Simulation summary

[PET-OMat-S (machine-learned potential)] tungsten molybdenum nitride WMo₂N₃ (P-6m2, #187): Hill shear modulus = 218.5 GPa, Young's modulus (Voigt–Reuss–Hill average) = 542.5 GPa, elastic stiffness c11 = 554.7 GPa, elastic stiffness c12 = 220.0 GPa, elastic stiffness c13 = 218.3 GPa, elastic stiffness c33 = 749.9 GPa
[PET-OMat-S (machine-learned potential)] calcium magnesium arsenide CaMg₂As₂ (P-3m1, #164): Hill shear modulus = 35.25 GPa, Young's modulus (Voigt–Reuss–Hill average) = 85.35 GPa, elastic stiffness c11 = 99.44 GPa, elastic stiffness c12 = 32.04 GPa, elastic stiffness c13 = 24.42 GPa, elastic stiffness c33 = 84.20 GPa
[MACE-MPA-0 (machine-learned potential)] barium hafnium tin oxide Ba₃HfSn₂O₉ (Cmmm, #65): Hill shear modulus = 86.54 GPa, Young's modulus (Voigt–Reuss–Hill average) = 215.1 GPa, polycrystalline Poisson's ratio ν (Hill average) = 0.243, longitudinal sound speed in the polycrystalline material = 5.902 km s⁻¹, polycrystalline transverse sound velocity = 3.440 km s⁻¹, elastic-constant Debye temperature TD = 463.6 K
[PET-OMat-S (machine-learned potential)] niobium zirconium titanium nitride Nb₂ZrTi₂N₅ (Cm, #8): Hill shear modulus = 127.5 GPa, Young's modulus (Voigt–Reuss–Hill average) = 329.1 GPa, polycrystalline Poisson's ratio ν (Hill average) = 0.291, longitudinal sound speed in the polycrystalline material = 7.949 km s⁻¹, polycrystalline transverse sound velocity = 4.316 km s⁻¹, elastic-constant Debye temperature TD = 649.7 K
[PET-MAD-S 1.6 (machine-learned potential)] La4SbBi3 (Pm-3m): Hill shear modulus = 24.44 GPa, Young's modulus (Voigt–Reuss–Hill average) = 61.02 GPa, elastic stiffness c11 = 100.3 GPa, elastic stiffness c12 = 10.44 GPa, elastic stiffness c44 = 15.86 GPa, polycrystalline Poisson's ratio ν (Hill average) = 0.248
[DFT (LDA)] SiSn (Pmma, #51): Hill shear modulus = 34.66 GPa, Young's modulus (Voigt–Reuss–Hill average) = 87.79 GPa, polycrystalline Poisson's ratio ν (Hill average) = 0.267, estimated Vickers hardness (empirical correlation) = 5.233 GPa, longitudinal sound speed in the polycrystalline material = 4.835 km s⁻¹, polycrystalline transverse sound velocity = 2.728 km s⁻¹
[DFT-PBE] tetragonal HfO₂ (remark: doubtful): Hill shear modulus = 48.17 GPa, Young's modulus (Voigt–Reuss–Hill average) = 132.7 GPa, polycrystalline Poisson's ratio ν (Hill average) = 0.377; vs experimental value: HfO2 (P21/c): shear modulus 109.2 GPa (powder, sonic resonance at room temperature); HfO2 (monoclinic, P21/c): Young's modulus 240 GPa (298 K); HfO2 (phase not stated): Poisson's ratio 0.25 (bulk value)
[PET-OMat-S (machine-learned potential)] Mg₅S₃Se₂ (R3m, #160): Hill shear modulus = 16.50 GPa, Young's modulus (Voigt–Reuss–Hill average) = 44.53 GPa, elastic stiffness c11 = 73.63 GPa, elastic stiffness c12 = 41.33 GPa, elastic stiffness c13 = 33.84 GPa, elastic stiffness c33 = 78.95 GPa
[MACE-MPA-0 (machine-learned potential)] Fe-Co-Pt compound Fe₂Co₃Pt₃ (Fmmm, #69): Hill shear modulus = 99.24 GPa, Young's modulus (Voigt–Reuss–Hill average) = 258.2 GPa
[DFT (LDA)] GaPO₄ (I-4, #82): Hill shear modulus = 17.62 GPa, Young's modulus (Voigt–Reuss–Hill average) = 43.18 GPa, elastic stiffness c11 = 52.77 GPa, elastic stiffness c12 = -6.02 GPa, elastic stiffness c13 = 27.95 GPa
[DFT-PBEsol] lithium platinum hydride Li₂PtH₄ (I4/mmm, #139): Hill shear modulus = 16.25 GPa, Young's modulus (Voigt–Reuss–Hill average) = 42.38 GPa, elastic stiffness c11 = 94.37 GPa, elastic stiffness c12 = 9.07 GPa, elastic stiffness c13 = 12.52 GPa
[DFT-PBE] InAlAsSb (Pmm2, #25), constrained to the InGaAsSb lattice: Hill shear modulus = 26.44 GPa, Young's modulus (Voigt–Reuss–Hill average) = 66.75 GPa
[PET-OMat-S+D3(BJ) (machine-learned potential)] yttrium scandium nitride YScN₂ (I4₁/amd, #141): Hill shear modulus = 135.0 GPa, Young's modulus (Voigt–Reuss–Hill average) = 322.4 GPa, elastic stiffness c11 = 354.3 GPa, elastic stiffness c12 = 79.06 GPa, elastic stiffness c13 = 86.14 GPa, elastic stiffness c33 = 370.8 GPa
[DFT-PBEsol] PbSi₂C₃ (P6₃mc, #186): Hill shear modulus = 115.7 GPa, Young's modulus (Voigt–Reuss–Hill average) = 282.0 GPa, elastic stiffness c11 = 337.4 GPa, elastic stiffness c12 = 90.37 GPa, elastic stiffness c13 = 57.70 GPa
[DFT-PBEsol] Zn₂SSe (P-4m2, #115): Hill shear modulus = 31.50 GPa, Young's modulus (Voigt–Reuss–Hill average) = 82.40 GPa, relative energy E_rel (reference: Cm structure) = 2.88 meV per atom
[rev-vdW-DF2] BaSnO2 (P4mm): Hill shear modulus = 25.74 GPa, Young's modulus (Voigt–Reuss–Hill average) = 67.00 GPa, elastic stiffness c11 = 98.36 GPa, elastic stiffness c12 = 83.24 GPa, elastic stiffness c13 = 46.23 GPa
[PET-OMAD-S (machine-learned potential)] W2MoO9 (Cmmm): Hill shear modulus = 108.0 GPa, Young's modulus (Voigt–Reuss–Hill average) = 268.1 GPa
[DFT-r2SCAN] copper cadmium titanium selenide Cu₂CdTiSe₄ (I-42m, #121): Hill shear modulus = 17.14 GPa, Young's modulus (Voigt–Reuss–Hill average) = 47.28 GPa, elastic stiffness c11 = 82.01 GPa, elastic stiffness c12 = 58.28 GPa, elastic stiffness c13 = 57.09 GPa
[PET-OMat-S (machine-learned potential)] InGaAlP3 (P3m1): Hill shear modulus = 40.30 GPa, Young's modulus (Voigt–Reuss–Hill average) = 101.6 GPa, elastic stiffness c11 = 128.7 GPa, elastic stiffness c12 = 43.05 GPa, elastic stiffness c13 = 36.62 GPa, elastic stiffness c33 = 148.1 GPa
[RPBE] zinc blende ZrC (F-43m, #216): Hill shear modulus = 39.49 GPa, Young's modulus (Voigt–Reuss–Hill average) = 108.8 GPa, elastic stiffness c11 = 179.0 GPa, elastic stiffness c12 = 134.2 GPa, elastic stiffness c44 = 57.72 GPa; vs experimental value: ZrC (Fm-3m): shear modulus 166 GPa (isotropic average), Young's modulus 388 GPa (polycrystal, 298 K)
[DFT-PBEsol] SnGe (F-43m): Hill shear modulus = 27.03 GPa, Young's modulus (Voigt–Reuss–Hill average) = 68.00 GPa, elastic stiffness c11 = 72.66 GPa, elastic stiffness c12 = 33.85 GPa, elastic stiffness c44 = 33.76 GPa
[MACE-MPA-0+D3(BJ) (machine-learned potential)] Cd2SnGeO6 (R3): Hill shear modulus = 77.15 GPa, Young's modulus (Voigt–Reuss–Hill average) = 200.0 GPa, elastic stiffness c11 = 317.0 GPa, elastic stiffness c12 = 143.8 GPa, elastic stiffness c13 = 100.9 GPa, elastic stiffness c33 = 200.3 GPa
[PET-OMat-S (machine-learned potential)] lead chromium oxide PbCrO₂ (P4/mmm, #123): Hill shear modulus = 40.22 GPa, Young's modulus (Voigt–Reuss–Hill average) = 107.3 GPa, highest Γ-point phonon frequency of the simulation cell = 594.1 1/cm, polycrystalline Poisson's ratio ν (Hill average) = 0.335
[DFT-r2SCAN] Al₃P₂Sb (P3m1, #156): Hill shear modulus = 43.41 GPa, Young's modulus (Voigt–Reuss–Hill average) = 109.2 GPa, elastic stiffness c11 = 139.9 GPa, elastic stiffness c12 = 44.75 GPa, elastic stiffness c13 = 38.23 GPa